r2SCAN meta-GGA run on LiBe4P3 in I4mm, (100) surface finished: specific surface energy = 0.8 J m-2
r2SCAN meta-GGA run on spinel magnesium thioaluminate finished: V/N = 19 Å³ per atom [measured: MgAl2S4 (Pnma): volume 19.10 Å³/atom (diffraction)]
r2SCAN+rVV10 run on monoclinic CrSiTeO7 in No. 4 (remark: the magnetic order is undecided) finished: magnetic moment per atom = 0.2 μ_B/atom
r2SCAN meta-GGA run on orthorhombic CrAsS in No. 31 finished: magnetic moment per atom = 1.0 μ_B/atom
spin-polarised G0W0 from r2SCAN (with PBEsol+U's spin-orbit coupling added) run on CuCr4VS8 in F-43m, start: r²SCAN finished: r2SCAN+G0W0 band gap with SOC = 0.88 eV, CBM spin splitting (G0W0+SOC, r²SCAN starting point) = 0.48 eV, onset of unoccupied d states measured from the conduction band bottom (G0W0+SOC, r2SCAN starting point) = 0.00 eV
r2SCAN meta-GGA run on FeAl12 in Im-3 finished: max. atomic moment = 1.53 μB, saturation magnetization = 0.00 T, magnitude of the spin polarisation P at the Fermi energy = 0.00 %, energy gain of the FM state over the most stable alternative spin configuration = -46 meV per magnetic atom
r2SCAN+rVV10 run on KAu2As in I-42d finished: formation enthalpy = -0.2 eV/atom
r2SCAN+rVV10 run on Cs3RbCaCr3Br6Cl6 in R-3 finished: calculated E_gap = 0.4 eV